DFT results

Calculations on a surface Ga atom (bonded to 3 O, and to N of the adsorbate; 1.9 Å below the adsorbate-free surface's top heavy atom) beside reacted ZrCp(NMe2)3 (split into C9H17N2Zr (on O and Zn) and C2H6N (on Ga)) on clean surface of InGaZnO₄ in the amorphous phase (surface concentration Γ = 0.86 nm⁻²) with r2SCAN ΔSCF on r2SCAN+rVV10 geometries (remark: its lab check passed, but had no case like this; one small patch, and a learned potential made the glass; its calibration, in a metal, may not carry over; other products may be lower) yield a core-level Ga 2p3/2 binding energy (from the vacuum level of the adsorbate-free surface, calibrated to one measured line) of 1122.79 eV.

Calculations on Li2AgIn (F-43m) with r2SCAN meta-GGA yield a lattice constant a of 6.5448 Å. Experiment gives it a = 6.572 Å (diffraction).

With scalar-relativistic CCSD(T), we obtain for a neutral K atom interacting with a neutral Ti atom in vacuum (zero of energy at infinitely separated atoms, lowest electronic state obtained) (remark: not checked against measurements) an interaction energy (1.3 Å apart) of 28.18 eV, an interaction energy (1.4 Å apart) of 19.61 eV, an interaction energy (1.5 Å apart) of 13.64 eV, an interaction energy (1.6 Å apart) of 9.478 eV and an interaction energy (1.8 Å apart) of 4.665 eV.

Calculations on interstitial H near the interface of amorphous HfO2 on amorphous Al2O3 (0.3 Å into the amorphous Al2O3 from interface 2, bonded to 1 O at charge +1, bonded to 2 Hf at charge -1) with TASK (remark: one site in one model; a metastable level in HSE06; its depth differs with its charge; the same calculation in HSE06 missed its lab check) yield a transition level above valence band of amorphous HfO2 (+1/0) of 4.77 eV.

Calculations on HfO₂:La,Sc (antipolar Pbca, La = 6.25% of cations, Sc = 6.25% of cations, compensating V_O = 3.12% of O sites) (zero external stress, random alloy modelled by one Hf₂₈La₂Sc₂O₆₂ SQS) with r2SCAN+rVV10 (remark: not checked against measurements) yield an energy relative to the polar Pca21 phase of -13.4 meV per formula unit.

With HISS, we obtain for a-Ga-Zn-O (Ga:Zn = 1:2) containing an H_i defect (mean over samples, EF = E_CBM, vs. ½H₂) (remark: a learned potential made the glass; not checked against measurements) a formation energy at the most stable site (charge +1) of -0.47 eV and a formation energy at the most stable site (charge -1, counting only the hydride at -1) of -0.29 eV.

Calculations on the gas-phase reaction cyclo[C(CH2CH3)CH2CH2CH2CH2CH] → cyclo[C(CH2CH3)CHCH2CH2CHCH] + H2 with ωB97M-V//PBE0-D3(BJ) (remark: not checked against measurements) yield a reaction enthalpy at 298 K of 118.3 kJ/mol.

Calculations on the gas-phase reaction Al(CH3CH2CH2CH2)(CH3)2 → Al(C2H5)(CH3)2 + C2H4 with ωB97M-V//PBE0-D3(BJ) (remark: not checked against measurements) yield a reaction enthalpy at 298 K of 106.3 kJ/mol.